Computed values

Compound & Space group & Method & Result & experiment \\
\hline
lacunar spinel Nb4GaS8 & - & r²SCAN+D3 & lattice constant a 9.969 Å & a = 10.02 Å (X-ray diffraction) \\
orthorhombic Ga4Bi2O9 & Pbam, No. 55 & BEEF-vdW & lattice constant a 8.090 Å; b-axis lattice constant 8.508 Å; c 6.023 Å & a = 7.64, b = 8.114, c = 5.794 Å (293 K, diffraction, on the paper's own axes) \\
SiI4 & Pa-3 & SCAN & lattice constant a 12.174 Å & a = 12.01 Å (cubic) \\
Eu3Sb4S9 & Pnma & LDA & lattice constant a 15.799 Å; b-axis lattice constant 3.927 Å; c 23.000 Å & a = 16.495, b = 4.031, c = 23.843 Å (diffraction, on the paper's own axes) \\